compound & space group & system & functional & remark & result & experiment \\
\hline
K2YPuSe4 & No. 10 & - & r2SCAN+rVV10 & - & calculated min. direct gap 0.85 eV & - \\
KLiBiF6 & P-31c & - & DFT-HSE06 & - & calculated min. direct gap 1.58 eV; calculated E_gap with SO coupling 1.47 eV & - \\
zinc(II) oxide & - & based on the r2SCAN crystal structure & G₀W₀@PBE & - & calculated min. direct gap 2.82 eV & band gap 3.3 eV (adamantine, 300 K) \\
V2Fe3Ge2 & No. 160 & - & GW (G₀W₀@r2SCAN) & - & calculated min. direct gap 0.68 eV; calculated E_gap with SO coupling 0.36 eV; calculated direct gap E_g,dir with spin-orbit coupling included 0.68 eV & - \\
ErPtSb & F-43m & - & GW (G₀W₀@r2SCAN) & 4f levels left out & calculated min. direct gap 0.41 eV & - \\
2-MnP4 & P-1 & on the r2SCAN structure & G₀W₀@r2SCAN & - & calculated min. direct gap 0.89 eV & MnP4 (monoclinic 8-layer (8L), C2/c): band gap 0.28 eV (single crystal, thermal gap, twice the resistivity activation energy, resistivity vs temperature) \\
RbEuTiO4 & No. 129 & - & DFT-r2SCAN & - & calculated min. direct gap 0.30 eV & - \\
Ti3SnO7 & P21/m & - & GW (G₀W₀@r2SCAN) & - & calculated min. direct gap 3.10 eV; calculated E_gap with SO coupling 2.87 eV; calculated direct gap E_g,dir with spin-orbit coupling included 3.10 eV & - \\
Rb2Sc2UTe6 & No. 12 & - & DFT-HSE06 & - & calculated min. direct gap 1.81 eV & - \\
TlCuZrSe3 & No. 63 & - & GW (G₀W₀@r2SCAN) & - & calculated min. direct gap 1.13 eV; calculated E_gap with SO coupling 1.06 eV; calculated direct gap E_g,dir with spin-orbit coupling included 1.09 eV & - \\
BaCrO4 & Pnma & on the r2SCAN structure & evGW0 & - & calculated min. direct gap 5.57 eV & band gap 2.63 eV \\
Al2VO5 & No. 63 & - & GW (G₀W₀@r2SCAN) & - & calculated min. direct gap 1.11 eV; calculated E_gap with SO coupling 1.11 eV; QP weight at the VBM 0.60; CBM quasiparticle weight Z 0.61 & - \\
Ruddlesden–Popper KLaTiO4 & - & - & GW (G₀W₀@r2SCAN) & - & calculated min. direct gap 4.57 eV; calculated E_gap with SO coupling 4.45 eV; calculated direct gap E_g,dir with spin-orbit coupling included 4.55 eV & band gap 4.09 eV (powder) \\
Cu2S & P43212 & - & GW (G₀W₀@r2SCAN) & - & calculated min. direct gap 1.58 eV; calculated E_gap with SO coupling 1.41 eV; calculated direct gap E_g,dir with spin-orbit coupling included 1.57 eV & Cu2S (P21/c): band gap 1.2 eV (p-type); Cu2S (γ): smallest direct gap 1.7 eV (film, 300 K, transmission and reflection) \\
K2CuNbS4 & No. 70 & structure relaxed with r2SCAN+rVV10 & G₀W₀@r2SCAN, plus r2SCAN's shift by spin-orbit coupling & - & calculated min. direct gap 3.66 eV & - \\
AlVTe2O8 & No. 14 & structure relaxed with r2SCAN+rVV10 & G₀W₀@HSE06 & - & calculated min. direct gap 4.77 eV & band gap 2.9 eV (UV-vis diffuse reflectance) \\
monoclinic lanthanum vanadate & - & based on the r2SCAN crystal structure & G₀W₀@r2SCAN, plus r2SCAN's shift by spin-orbit coupling & - & calculated min. direct gap 5.59 eV & - \\
USb2O6 & No. 12 & - & GW (G₀W₀@r2SCAN) & - & calculated min. direct gap 2.93 eV; calculated E_gap with SO coupling 2.75 eV; calculated direct gap E_g,dir with spin-orbit coupling included 2.75 eV & - \\
orthorhombic silver sulphate & No. 70 & - & GW (G₀W₀@r2SCAN) & - & calculated min. direct gap 4.31 eV; calculated E_gap with SO coupling 4.04 eV; calculated direct gap E_g,dir with spin-orbit coupling included 4.28 eV & band gap 3.86 eV (orthorhombic, powder, 300 K, UV-vis-NIR diffuse reflectance) \\
CsMgPuTe3 & No. 63 & - & DFT-HSE06 & - & calculated min. direct gap 1.79 eV & - \\
AgCuGa2Te2Se2 & No. 5 & - & GW (G₀W₀@r2SCAN) & - & calculated min. direct gap 1.29 eV; calculated E_gap with SO coupling 1.16 eV; calculated direct gap E_g,dir with spin-orbit coupling included 1.16 eV & - \\
lanthanum scandate & No. 167 & - & GW (G₀W₀@r2SCAN) & - & calculated min. direct gap 6.31 eV; calculated E_gap with SO coupling 6.31 eV; calculated direct gap E_g,dir with spin-orbit coupling included 6.31 eV & LaScO3 (Pnma): band gap 6.0 eV (onset of optical conductivity) \\
Ca2RuO4 & Cmce & - & DFT-HSE06 & - & calculated min. direct gap 0.81 eV & - \\
wurtz-stannite Cu2MgSiS4 & - & based on the r2SCAN crystal structure & G₀W₀@r2SCAN, plus r2SCAN's shift by spin-orbit coupling & - & calculated min. direct gap 3.21 eV & band gap 3.2 eV (orthorhombic) \\
NaCuTe & No. 129 & - & GW (G₀W₀@r2SCAN) & - & calculated min. direct gap 1.93 eV; calculated E_gap with SO coupling 1.77 eV; calculated direct gap E_g,dir with spin-orbit coupling included 1.77 eV & - \\
CuHg2GaSe4 & I-4 & - & GW (G₀W₀@HSE06) & - & calculated min. direct gap 0.62 eV & - \\
MgCoFeO4 & No. 91 & - & DFT-HSE06 & - & calculated min. direct gap 3.64 eV & - \\
AgAlTe2 & Pmn21 & - & GW (G₀W₀@r2SCAN) & - & calculated min. direct gap 1.06 eV; calculated E_gap with SO coupling 0.97 eV; calculated direct gap E_g,dir with spin-orbit coupling included 1.02 eV & AgAlTe2 (chalcopyrite, I-42d): band gap 2.35 eV, band gap 2.27 eV (direct) \\
KAg2SbS4 & No. 121 & structure relaxed with r2SCAN+rVV10 & G₀W₀@r2SCAN, plus r2SCAN's shift by spin-orbit coupling & - & calculated min. direct gap 2.47 eV & - \\
Mg3HfTi2N6 & C2/m & - & GW (G₀W₀@r2SCAN) & - & calculated min. direct gap 2.32 eV; calculated E_gap with SO coupling 1.46 eV; calculated direct gap E_g,dir with spin-orbit coupling included 2.32 eV & - \\
Rb2CdNp3S8 & Cm & - & r2SCAN+rVV10 & - & calculated min. direct gap 0.92 eV & - \\
LuNb6Cl18 & No. 148 & - & r2SCAN+rVV10 & - & calculated min. direct gap 0.31 eV & - \\